compound, space group, system, lab value, functional, remark, V/N [A^3/atom]
ordered SbP0.5As1.5Ga, "Pmm2, no. 25", -, -, PBEsol+D3(BJ), -, 26
SrInN, "P4/nmm, no. 129", -, -, r²SCAN, -, 21
RuRh3Al4, "P4/mmm, no. 123", -, -, r²SCAN, -, 13
ordered Sn0.5Ge0.25Si0.25, "Pmm2, no. 25", -1.5% uniaxial strain along [010], -, SevenNet-0 (machine-learned potential), doubtful: it relaxed to a cell whose proportions differ from the given one's by over 8%, 28
Ga3Te2, "C2/m, no. 12", -, -, r²SCAN, -, 25
ZrTi2N3, "R32, no. 155", -, -, MACE-MPA-0 (machine-learned potential), -, 10
anatase-type TaNO, -, -, TaNO (P21/c): volume 10.66 Å³/atom (diffraction), optB88-vdW, -, 13
RuCu4, R-3m, -, -, r²SCAN, -, 12
ordered InP0.4Sb0.6, "I-4m2, no. 119", -, -, r2SCAN+D3(BJ)-ATM, -, 31
ZnO (zinc oxide), "I4cm, no. 108", -1.5% biaxial strain in the (110) plane, "unstrained ZnO (P63mc): volume 11.90 Å³/atom (293 K, diffraction)", CHGNet 0.3.0 (machine-learned potential), -, 14
NiSi2 (nickel disilicide), "I4/mcm, no. 140", -, NiSi2 (Fm-3m): volume 13.17 Å³/atom (diffraction), HSE06, -, 12
BaC2 (barium carbide), "C2/c, no. 15", -, -, PBEsol, -, 23
Sc2TiAl, "Fm-3m, no. 225", -, -, HSE06, doubtful, 21
ZrMoN, "P4/nmm, no. 129", -, -, r²SCAN, -, 13
Cs2TaOBrCl4, I4mm, -, -, MACE-MPA-0 (machine-learned potential), -, 34
CaSn2S3, "I4/mmm, no. 139", -, -, AM05, -, 24
cubic perovskite barium ruthenate, "Pm-3m, no. 221", -, BaRuO3 (R-3m): volume 13.78 Å³/atom (diffraction), SevenNet-0 (machine-learned potential), -, 13
Nb10CrRe, I4/mmm, -, -, r2SCAN+rVV10, -, 17
Pb2MgSnS4, "Pmm2, no. 25", -, -, PET-MAD-S 1.6 (machine-learned potential), -, 24
Ni2Ge (dinickel germanide), "Pmmn, no. 59", -, -, PBEsol, -, 12
TiPd2, I4/mmm, -3% uniaxial strain along [001], -, TPSS, -, 15
Sr2Mn3As2O2, I-4m2, -, -, SOGGA, -, 16
Sr2CN2F2, P-3m1, -0.5% uniaxial strain along [1-100], -, optPBE-vdW, -, 17
Ba3SrTaNbSe9, P3m1, -, -, r²SCAN, -, 31